According to GFN1-xTB (tight binding), Sn2Ge5Si (space group Fmm2) has an atomic volume of 25.7 Å3/atom.
According to DFT (LDA), hafnium tungsten molybdenum carbide (HfWMoC2) (space group R3m) has a density of states N(E) averaged over approximately EF ± 0.2 eV of 0.689 states/eV per atom.
According to PBE+U, BaScMn4O7 (space group C2) has a formation energy of -2.47 eV/atom.
According to PET-MAD-S 1.6 (machine-learned potential), copper thallium telluride (Cu2TlTe2) (space group I4/mmm) ((001) in-plane biaxial strain of +1%, no out-of-plane cell relaxation) has an E(ε) − E(0) of 1.178 meV atom⁻¹ and a half-trace of the in-plane stress tensor (compression negative) of 0.744 GPa.
According to DFT (PBEsol), ZrSi3C4 (space group P3m1) has a mh* (harmonic average over directions) of 0.209 m_e.
According to DFT (PBEsol), AgCrO2 (space group C2/m) has an atomic volume of 11.5 Å3/atom. Experimentally, AgCrO2 (R-3m) has a volume of 11.90 Å³/atom (diffraction).
At the DFT (r2SCAN) level, scandium indium aluminum nitride (Sc3InAlN5) (space group R3m) ((0001) in-plane biaxial strain of +3%, no out-of-plane cell relaxation) shows a calculated smallest direct gap of 1.900 eV.
According to GW (G0W0 from PBE), alpha-quartz GeO2 (at a pressure of 4.5 GPa) has a calculated smallest direct gap of 5.994 eV. In the lab, GeO2 (hexagonal, quartz type, P3121) at ambient pressure shows a band gap of 6.6 eV.
According to DFT (PBE), cubic perovskite SrCoO3 (space group Pm-3m) (-2.4% (001) biaxial strain) has a density of states N(E) averaged over approximately EF ± 0.2 eV of 0.659 states/eV per atom, a near-EF spin polarization of -74.00 %, a largest local magnetic moment (spin contribution) of 1.808 μB, an E(ε) − E(0) of 6.679 meV atom⁻¹ and a half-trace of the in-plane stress tensor (compression negative) of -4.639 GPa. Experimentally, SrCoO3 (cubic perovskite, Pm-3m) has an ordered moment of 2.5 μB (single crystal, for Co, high-pressure synthesis).
According to DFT (LDA), intermetallic Ni9GaAl2 (space group P4/mmm) has a net magnetic moment μ of 0.08 μB/atom.
According to DFT (PBEsol), MnP-type CrP (+1.5% (001) biaxial strain) has a cell length a of 5.359 Å, a b lattice parameter of 3.062 Å, a unit cell dimension c of 5.833 Å, a density of 5.756 g/cc, an average nearest-neighbor distance of 2.296 Å and a shortest P–neighbor distance in the first coordination shell of 2.296 Å. Experiment gives CrP (Pnma) a = 5.366, b = 3.13, c = 5.94 Å (diffraction, on the paper's own axes). Experiment gives unstrained CrP (Pnma) a density of 5.484 g/cm³ (X-ray).
At the DFT (PBE) level, Ba2HfPbO6 (space group P4/mmm) shows an atomic volume of 15.6 Å3/atom.